hybrid DFT (HSE06) run on GeSiO4 (P2) finished: calculated energy gap = 6.08 eV
DFT (r2SCAN) run on Ga4PAs2Sb (Pmm2) finished: calculated energy gap = 0.67 eV
GFN1-xTB (tight binding) run on gamma-Si3N4, biaxially strained by +0.5% in the (001) plane finished: calculated energy gap = 4.45 eV [experimental value: unstrained Si3N4 (Fd-3m): band gap = 5.05 eV]
GW (G₀W₀@PBE) run on K2Se (Fm-3m), keeping the Rb2Se lattice finished: calculated energy gap = 3.34 eV
revPBE run on GaAlN2 (R3m), +6.75% shear strain between [11-20] and [1-100] finished: calculated energy gap = 2.51 eV
hybrid DFT (HSE06) run on SnS2, sheet finished: calculated energy gap = 1.60 eV
hybrid DFT (HSE06) run on MoWSe4 (P-6m2), biaxially strained by +1.2% in the (0001) plane finished: calculated energy gap = 1.21 eV [experimental value: Mo0.5W0.5Se2 (monolayer, P63/mmc): optical gap = 1.57 eV (monolayer, 300 K, photoluminescence)]
DFT-PBEsol run on TaGaPb2N4 (P4mm) finished: calculated energy gap = 0.51 eV
rev-vdW-DF2 run on BN (Fmm2), at 4 GPa finished: calculated energy gap = 2.90 eV [experimental value: BN (hexagonal, P63/mmc) at ambient pressure: band gap = 6.4 eV (approximate)]
DFT (LDA) run on InH2F (P4/mmm), -1.5% axial strain in the [001] direction finished: calculated energy gap = 0.00 eV
DFT-PBE run on CoF2 (P42/mnm), -4.5% biaxial strain in the (001) plane finished: calculated energy gap = 0.43 eV
GW (G₀W₀@PBE) run on ScLaO3 (P3m1) finished: calculated energy gap = 5.29 eV [experimental value: ScLaO3 (Pnma): band gap = 6.0 eV (onset of optical conductivity)]
rev-vdW-DF2 run on Al5Ni2Rh5Ti2 (P4mm) finished: calculated energy gap = 0.00 eV
HSEsol run on AlGaAs2 (P3m1), ordering with P3m1 symmetry, 33% of pairs unlike finished: calculated energy gap = 1.61 eV
PBE0 run on PbWO5 (Pm) finished: calculated energy gap = 2.95 eV
DFT-PBEsol run on Mg2HfO4 (Imma) (remark: doubtful) finished: calculated energy gap = 4.22 eV